Simulation summary

crystal  space group  system  measured  theory  remark  result
monoclinic AgCd2InS4  Cm, no. 8  -  -  HSE06 with spin-orbit coupling where it matters, averaged at 300 K, over all directions  -  avg. mh* at the HSE06 level 0.87 mₑ
Sn5SbTe4  I4/mmm  -  -  r2SCAN  -  spin polarization of the current (negative for minority spin) 0.00 %; minimum directional plasma frequency 2.29 eV; plasma frequency maximized over polarization directions 3.38 eV; resistivity–mean free path product 37.5 10⁻¹⁶ Ω m²; ρλ along the best axis 30.9 10⁻¹⁶ Ω m²; ρ0λ along the worst transport axis 65.0 10⁻¹⁶ Ω m²
hexagonal InSSc2  P6_3/mmc, no. 194  -  -  r²SCAN+rVV10  -  intermediate-to-maximum principal plasma frequency ratio 1; solar absorptivity of a planar surface 45 %; daylight transmittance at a film thickness of 10 nm 27 %; −ε′/ε″ (633 nm) 0.10; reflectance at 633 nm 57 %; reflectance contrast between polarisations at 633 nm 2 points
(100)-oriented tetragonal BeCdN4Si2 surface  I-4, no. 82  -  -  r2SCAN  -  surface formation energy 2.33 J/m²
rhombohedral potassium iodate  R3c, no. 161  -  -  r2SCAN  -  total magnetic moment per atom 0.00 μB/atom
(031)-oriented orthorhombic Ca3Pd2Zn9 surface  Immm, no. 71  -  -  r2SCAN  -  surface formation energy 0.99 J/m²
Sr2CuTeO6  I4/m  -  -  Boltzmann equation in r²SCAN+U  without scattering by spins  ratio of κph along the most conductive direction to that along the least conductive (300 K, Boltzmann equation, r²SCAN+U) 1.28; r2SCAN+U BTE phonon thermal conductivity κph in the direction of poorest heat conduction at 300 K 2.41 W/mK; Tr(κph)/3 at 300 K from the phonon Boltzmann equation at the r2SCAN+U level 2.85 W/mK; mean phonon thermal conductivity κph at 300 K and 50 nm grain size calculated using r2SCAN with a Hubbard U correction 2.1 W/mK
tetragonal AlGaS4Zn  I-4, no. 82  -  -  r2SCAN  -  density ρ 3.29 g/cm3; energy relative to the most stable decomposition products 3 meV/atom; E_coh 3.86 eV per atom
tetragonal Co2KP2  I4/mmm, no. 139  -  -  isotropic Eliashberg theory in PBEsol  -  Tc (isotropic Migdal–Eliashberg) 0.0 K
rhombohedral Ga4Ge2LaRh  R-3m, no. 166  spin-orbit: if heavy  -  r²SCAN with the coupling to phonons  -  Sommerfeld coefficient γ (r2SCAN, SOC-corrected where applicable) 9.30 mJ/(mol K²)
KCuTe2  P21/c  -  -  HSE06  -  theoretical electronic band gap 1.39 eV
CuPt-ordered AlAs2Ga  -  -  -  r2SCAN  -  enthalpy of formation -0.54 eV per atom
orthorhombic Al2NiSc  Cmcm, no. 63  -  -  r2SCAN  -  bulk modulus 114 GPa
monoclinic Bi3SbSe6  P2_1/m, no. 11  -  -  HSE06  -  theoretical Eg^dir 1.22 eV
Cs3AlO3  P21/c  gap: HSE06, wavelength: 589, thickness: 500  -  r²SCAN with independent particles and HSE06's gap, where absorption reaches 1 per μm  0.46 eV above the gap  photon energy at which the absorption coefficient reaches 1 μm⁻¹ 4.29 eV
monoclinic Fe7Zr2  C2/m, no. 12  -  -  r²SCAN+DMFT at 600 K with a fixed double counting  -  relative change in resistivity for a tenfold reduction in the assumed scattering rate 7 %; paramagnetic-state electron thermal conductivity at 600 K from dynamical mean-field theory 14.6 W/mK
hexagonal gallium mononitride  -  -  -  r2SCAN  -  largest principal value of the r2SCAN BTE lattice thermal conductivity tensor at 300 K 231.60 W/mK
Mg2SeS  P-4m2  donors: 5, acceptors: 5, bias: 0.3, share: 32  -  HSE06's form (at 32% exact exchange) with spin-orbit coupling, on the junction's k-mesh  -  theoretical junction material's electronic gap including spin–orbit effects 4.00 eV
MgS4Yb2 thiospinel  -  -  -  r2SCAN  the magnetic order is undecided  maximum local moment m_max 0.75 μB; magnetization 0.00 T
orthorhombic N4SrTa2  Cmcm, no. 63  -  -  r2SCAN  -  density ρ 9.57 g/cm3; energy relative to the most stable decomposition products 3 meV/atom; E_coh 6.57 eV per atom
cubic CdMg3S4  P-43m, no. 215  -  -  phonons at Γ and the response to a field (r²SCAN)  -  ε_static as supplied to AMSET 6.8; effective polar optical phonon energy 46 meV
orthorhombic AsGePZn  I2_12_12_1, no. 24  -  -  ensemble Monte Carlo (on r²SCAN's valleys corrected by HSE06)  -  electron drift velocity vd at E = 100 kV/cm 0.67 10⁷ cm/s
defect chalcopyrite manganese selenogallate  -  -  band gap = 2.67 eV (defective chalcopyrite, single crystal, 0 K, temperature-dependent optical absorption)  HSE06  -  theoretical electronic band gap 2.74 eV
cubic C4HfTi3  Pm-3m, no. 221  -  -  r2SCAN  -  bulk modulus 253 GPa